First-principles data

We ran vdW-DF2 on the (11-20) surface of CsNiCl3 (P63/mmc) (10.6 Å film) (remark: doubtful: it includes the strain energy of another functional's geometry) and found that its surface energy is 0.38 J/m².

We ran DFT-r2SCAN on PtCu2 (P21/m) and found that its lattice constant a is 4.462 Å, its lattice constant b is 2.718 Å, its lattice constant c is 6.417 Å, its density is 13.75 g/cm³, its mean distance to the nearest neighbour is 2.565 Å and its β of the conventional cell is 91.06 °.

We ran DFT-PBE on a (112̄0)-oriented surface of CdHg₂S₃ (P3m1) (4.2 Å film) (remark: doubtful: it includes the strain energy of another functional's geometry) and found that its surface energy is 0.16 J/m².

When a (110)-oriented surface of ZrGeTe₄ (Cmc2₁) (11.5 Å film) is calculated with HSE06@PBE, the theoretical band gap is 0.94 eV. When ZrGeTe4 (Cmc21) is measured, the optical gap is 0.5 eV (roughly, an indirect gap, at room temperature, from a Tauc plot, on bulk flakes).

When a (101)-oriented surface of rutile TiO₂ (5.0 Å film) is calculated with SevenNet-l3i5 (machine-learned potential), the surface energy is 0.73 J/m². Experimentally, TiO2 (rutile, P42/mnm) has a mean surface energy of 2.2 J/m² (surface enthalpy).

We ran DFT (LDA) on a v_S× center (site 1 of 3) in ordered SnS₁.₅Se₀.₅ (P3m1) (24-atom cell, from the pure elements) (remark: doubtful: it includes the strain energy of another functional's geometry) and found that its defect formation energy is 1.81 eV.

We ran PET-OMat-S (machine-learned potential) on Fe₂Ni₃ (Immm) and found that its shear modulus (Hill average) is 81.81 GPa, its Young's modulus (Hill average) is 213.6 GPa, its Poisson's ratio (Hill average) is 0.305, its longitudinal speed of sound in a polycrystal is 5.835 km/s, its transverse speed of sound in a polycrystal is 3.088 km/s and its elastic Debye temperature is 460.1 K.

We ran Stillinger-Weber (force field) on ordered Cd₀.₅Zn₀.₅Se₀.₇₅Te₀.₂₅ (Cm) and found that its bulk modulus is 60 GPa.

We ran DFT (LDA) on In2NCl (Pmn21) (remark: doubtful: it includes the strain energy of another functional's geometry) and found that its energy of formation is -0.27 eV per atom.

When a (101̄0)-oriented surface of NiAs-type SnCu (14.1 Å film) is calculated with DFT-PBE, the work function is 4.18 eV.

We ran SevenNet-l3i5+D3(BJ) (machine-learned potential) on AlInO₃ (R3c) and found that its shear modulus (Hill average) is 97.26 GPa, its Young's modulus (Hill average) is 245.9 GPa, its highest zone-centre vibration of the computed cell is 689.3 cm⁻¹, its energy of mixing from In2O3 and Al2O3 in the R-3c structure is 51.27 meV/atom, its Poisson's ratio (Hill average) is 0.264 and its longitudinal speed of sound in a polycrystal is 7.051 km/s.

When a freestanding sheet of BiSbTe₃ (R3m) (1 layer) is calculated with r2SCAN+rVV10 (remark: doubtful), the electron affinity is 4.22 eV.

When Fe₄Ni (Fmmm) is calculated with DFT-PBEsol, the volume is 10.8 Å³ per atom.

We ran DFT-PBEsol on a Te_Se× center in ordered Cd₀.₅Zn₀.₅Se₀.₅Te₀.₅ (R3m) (28-atom cell, from the pure elements) (remark: doubtful: it includes the strain energy of another functional's geometry) and found that its defect formation energy is 0.34 eV.

When ordered Sn₀.₂₅Ge₀.₇₅S₀.₅Se₀.₅ (Pm) is calculated with rVV10, the lattice constant a is 4.505 Å, the lattice constant b is 7.827 Å and the lattice constant c is 11.16 Å.

When the (11-20) surface of GaN (R-3m) (6.3 Å film) is calculated with DFT (LDA), the ionization potential is 4.55 eV. When GaN (P63mc) is measured, the ionisation energy is 7.5 eV (p-type; sum of electron affinity and band gap).

We ran DFT-PBEsol on a Hf_Ti center in TiNbSi₄ (C2) (1 in 5) and found that its lattice constant a is 3.541 Å, its lattice constant b is 13.71 Å, its lattice constant c is 3.581 Å, its mean distance from the doped site to its 10 nearest neighbours is 2.697 Å and its change in volume per atom is 1.488 %.

We ran DFT-PBEsol on a film with its surfaces parallel to the (001) planes of Fe (about 14 Å thick, with Cu for the outermost Fe) (remark: doubtful) and found that its density of states within about 0.2 eV of the Fermi level is 1.220 states/eV per atom, its spin polarisation near the Fermi level is -26.32 % and its largest spin moment on one atom is 1.878 μB.

When the (10-10) surface of ZrN (P63/mmc) (11.0 Å film) is calculated with DFT-PBEsol, the density of states within about 0.2 eV of the Fermi level is 0.411 states/eV per atom.

We ran DFT-PBE on the (010) surface of CSi4 (C2/m) (5.2 Å film) and found that its work function is 4.46 eV.

We ran DFT-PBEsol on a Pd_Se× center in PdSe (P3̄m1) (36-atom cell) and found that its density of states within about 0.4 eV of the Fermi level is 0.563 states/eV per atom.

When ordered W₀.₅Mo₀.₅Se₀.₂₅S₀.₂₅Te₁.₅ (Cm) is calculated with SCAN (remark: doubtful: it includes the strain energy of another functional's geometry), the energy of mixing from WMoSTe3 and WMoSeTe3 in the Imm2 structure is 0.231 meV/atom.

We ran SCAN on ordered IrPtGe₀.₅Si₁.₅ (Pm) and found that its density of states within about 0.4 eV of the Fermi level is 0.142 states/eV per atom.

When MgZn₅O₆ (Cm) is calculated with PBEsol+D3(BJ), the theoretical widest gap near the Fermi level is 1.047 eV and the theoretical gap between filled and empty levels is 1.047 eV.